Tl(HF)2(AsF6)F2 (P21/c): calculated and measured properties

Volume: experiment: 12.52 Å³/atom (200 K, diffraction) | calculated: r2SCAN+rVV10 11.81 Å³/atom